Computed values

- NbMnGe (P-62m): DFT-PBE electronic density of states near the Fermi level (within about 0.2 eV) 0.995 states/eV per atom, spin polarization near the Fermi level -45.36 %, largest local spin magnetic moment μ_spin 2.370 μ_B
- Zr4RuPt3Si4 (Pm), +3% uniaxial strain along [010], other dimensions held: DFT-PBE theoretical VBM–CBM gap 0.00 eV
- CdZnSSe (R3m): PET-OMAD-S (machine-learned potential) volume 23.5 A^3/atom
- Ge2ZrTiO6 (Fm-3m): LAK theoretical smallest direct gap 2.032 eV
- Zr2Se3S, sheet: PW91 EA 5.27 eV
- parkerite-type Pd3Bi2Se2, +2% biaxial strain in the (100) plane, other dimensions held: DFT-PBE electronic density of states near the Fermi level (within about 0.4 eV) 0.348 states/eV per atom, strain-induced change in total energy 5.087 meV/atom, ⟨σ∥⟩ (tension positive) 2.004 GPa
- AlSb (F-43m), -3.6% biaxial strain in the (001) plane, other dimensions held: DFT-r2SCAN (remark: without LO-TO splitting) top zone-centre optical mode 346 cm⁻¹; vs measured: unstrained AlSb (F-43m): highest zone-centre phonon = 319 cm⁻¹ (infrared reststrahlen reflectivity)
- B2 CoAl (Pm-3m), at 5 GPa: DFT-r2SCAN electronic density of states near the Fermi level (within about 0.2 eV) 0.329 states/eV per atom, melting point 2600 K; vs measured: CoAl (Pm-3m) at ambient pressure: melting point = 1628 °C (congruent)
- Co3InPbS2 (R-3m), -4.5% biaxial strain in the (0001) plane, other dimensions held: DFT-PBEsol strain-induced change in total energy 67.69 meV/atom, ⟨σ∥⟩ (tension positive) -17.44 GPa
- ZrTiVN3 (P3m1): DFT-r2SCAN electronic density of states near the Fermi level (within about 0.2 eV) 0.483 states/eV per atom
- PdPtCo2O4 (C2/m): DFT-PBE shortest Pt nearest-neighbour distance 2.004 Å, longest Pt bond length in the first coordination shell 2.004 Å
- HLuO2 (Pa-3): PET-OMat-S+D3(BJ) (machine-learned potential) volume 9.9 A^3/atom
- PbTi2HfO6 (P4/mmm): DFT-PBE electronic density of states near the Fermi level (within about 0.2 eV) 0.332 states/eV per atom
- GeSiO4 (Cmmm), +2.4% uniaxial strain along [001]: rigid-ion Morse (force field) strain-induced change in total energy 6.175 meV/atom, σ_uniaxial (tensile > 0) 9.073 GPa
- VFeSb (F-43m): PET-OMat-S (machine-learned potential) modulus of rigidity (Hill average) 61.01 GPa, Hill-averaged Young's modulus 161.2 GPa, C11 280.8 GPa, C12 84.92 GPa, C44 44.02 GPa, polycrystalline Poisson's ratio ν (Hill average) 0.321
- Ga2PSb (R3m): rSCAN electronic density of states near the Fermi level (within about 0.2 eV) 0.019 states/eV per atom